Calculated properties

MnS2 (P-3m1) / HSE06 / theoretical energy band gap: 0.0 eV [measured: MnS2 (Pa-3): band gap 2.0 eV (approximate value quoted from Zhou et al.)]
A15 Cr3Ge, uniaxial strain ε = -1% along [111] / PBEsol / cell volume per atom: 12 Å³ per atom
RhNi3Al4 (P4/mmm) / PET-OMat-S (machine-learned potential) / formation energy per atom: -0.7 eV atom⁻¹
orthorhombic B4Fe2Mo (Immm, No. 71), +2% isotropic strain within the (001) plane / r2SCAN / cell volume per atom: 9 Å³ per atom [measured: unstrained B4Fe2Mo (Immm): volume 8.47 Å³/atom (diffraction)]
BaHOBr (P63mc) / PBEsol / formation energy per atom: -2.1 eV atom⁻¹
orthorhombic AsP3Sc2Zr6 (Amm2, No. 38) / TM / theoretical energy band gap: 0.0 eV
orthorhombic C6H18AlCl3N2 (Pnma, No. 62) / r2SCAN+D3(BJ) (remark: doubtful) / orientationally averaged effective hole mass (harmonic average): 3.018 m₀
cubic CoGeV (F-43m, No. 216) / PET-OMat-S (machine-learned potential) / Debye characteristic temperature from elastic data: 443.6 K
orthorhombic AsHf2Mg2Sb (Cmcm, No. 63), -0.5% isotropic strain within the (001) plane / r2SCAN / largest Mg–ligand distance in the first coordination shell: 3.248 angstrom / lattice strain perpendicular to the (001) planes: 0.210 %
orthorhombic CCo2 (Pnnm, No. 58), uniaxial strain ε = -1.6% along [001] / r2SCAN / cell volume per atom: 9 Å³ per atom [measured: unstrained CCo2 (Pnnm): volume 9.38 Å³/atom (diffraction)]
monoclinic C2H2Cl4 (P21/c, No. 14) / HISS (remark: doubtful) / average electron effective mass: 1.37 m₀
monoclinic AgAsNP (C2, No. 5), ordered C2 structure with 50% unlike-atom pairs / rMS-RPBEl (remark: doubtful: the cells may differ in a second way, such as a distortion that only some of them made, so their differences needn't come from the stated change) / density of electronic states g(E) within roughly 0.4 eV on either side of the Fermi level: 0.231 states/eV per atom